Compound & Symmetry & System & Theory & Result & measured \\
\hline
Hf2SnPtSe8 & P3m1 & - & HISS & calculated band gap 0.90 eV & - \\
LiSrRhF$_{6}$ & #149 & - & DFT (PBEsol) & calculated smallest direct gap 2.117 eV & - \\
PbZnSSe & #186 & - & DFT-LDA & calculated band gap 0.48 eV & - \\
V3Ru2Ir & C2/m & - & RPA@r2SCAN & formation energy -0.33 eV per atom & - \\
chalcopyrite ZnSnAs$_{2}$ & - & (001) plane strained biaxially by -0.5% & DFT (r2SCAN) & energy relative to the unstrained cell 0.393 meV/atom; mean in-plane stress, positive in tension -0.493 GPa & - \\
MgIn$_{2}$Se$_{4}$ & #111 & - & PET-MAD-S 1.6 (machine-learned potential) & lowest optical phonon at the zone centre (negative if imaginary) 55.42 cm⁻¹ & - \\
Pb$_{3}$ZnSTe$_{2}$Se & #6 & -1.2% [001] uniaxial strain & hybrid DFT (HSE06) & calculated smallest direct gap 1.238 eV; energy relative to the unstrained cell 0.375 meV/atom; uniaxial stress, positive in tension -0.326 GPa & - \\
BaMo$_{2}$O$_{4}$ & #141 & lattice parameters set to CaMo$_{2}$O$_{4}$ values & PBEsol+DMFT & calculated band gap 0.00 eV & - \\
In$_{2}$Au$_{3}$P$_{5}$ & #160 & - & hybrid DFT (HSE06) & calculated band gap 0.00 eV & - \\
Al$_{3}$BP$_{3}$Sb & #25 & - & DFT (PBEsol) & formation energy -0.19 eV per atom & - \\
Sr$_{2}$Mg$_{4}$BiSb$_{3}$ & #38 & - & DFT (r2SCAN) & volume 29.9 Å³ per atom & - \\
WP$_{2}$ & #36 & (100) plane strained biaxially by -2% & DFT (PBEsol) & calculated band gap 0.00 eV & unstrained WP2 (Cmc21): band gap 0 eV (a metal, no gap) \\
GaAuBi2 & R3m & - & DFT (r2SCAN) & calculated band gap 0.00 eV & - \\
ordered Si$_{0.25}$Ge$_{0.75}$SSe & #1 & - & HSE06+D3(BJ) & calculated band gap 2.78 eV & - \\
ordered CdSi$_{0.5}$Ge$_{0.5}$P$_{0.5}$As$_{1.5}$ & #1 & lattice parameters set to Zn$_{2}$SiGePAs$_{3}$ values & PBE0 & calculated smallest direct gap 2.565 eV & - \\
Ti$_{7}$MnGe$_{4}$ & #12 & - & hybrid DFT (HSE06) & calculated band gap 0.00 eV & - \\
ordered Ge$_{0.5}$Si$_{2.5}$C & #38 & - & DFT (r2SCAN) & longest distance from Si to its first shell of neighbours 2.293 Å & - \\
AuCuF$_{6}$ & #148 & - & DFT (PBEsol) & shear modulus (Hill average) 19.03 GPa; Young's modulus (Hill average) 45.76 GPa; elastic constant C44 24.79 GPa; transverse speed of sound in a polycrystal 1.859 km/s; elastic Debye temperature 252.9 K & - \\
SrCaMgPBi & #36 & - & hybrid DFT (HSE06) & hole mass (harmonic mean over directions) 0.326 m_e; shear modulus (Hill average) 25.26 GPa; Young's modulus (Hill average) 62.42 GPa; highest zone-centre vibration of the computed cell 296.7 cm⁻¹; Poisson's ratio (Hill average) 0.235; longitudinal speed of sound in a polycrystal 4.058 km/s & - \\
InGa3Al2P6 & P3m1 & - & GFN1-xTB (tight binding) & volume 22.6 Å³ per atom & - \\
Sn$_{2}$TiO$_{4}$ & #164 & - & r2SCAN+rVV10 & volume 16.6 Å³ per atom & - \\
CaCu2Te2 & P-3m1 & - & DFT (r2SCAN) & electron effective mass 0.42 electron masses & - \\
Cd$_{4}$Zn$_{2}$Se$_{2}$TeS$_{3}$ & #1 & - & PET-MAD-S 1.6 (machine-learned potential) & shear modulus (Hill average) 19.04 GPa; Young's modulus (Hill average) 51.23 GPa; highest zone-centre vibration of the computed cell 303.8 cm⁻¹; energy of mixing from Cd2ZnSeTe2 and Cd2ZnSeS2 in the Cmc21 structure 12.87 meV/atom; Poisson's ratio (Hill average) 0.345; longitudinal speed of sound in a polycrystal 3.951 km/s & - \\
Zr$_{3}$CuZn$_{2}$ & #123 & - & DFT (PBEsol) & elastic constant C33 137.2 GPa; elastic constant C44 53.50 GPa; Drude plasma energy (mean over directions) 3.389 eV; Drude plasma energy (in the basal plane) 3.368 eV; Drude plasma energy (along c) 3.431 eV; resistivity times mean free path, ρλ (mean over directions) 14.65 10⁻¹⁶ Ω m² & - \\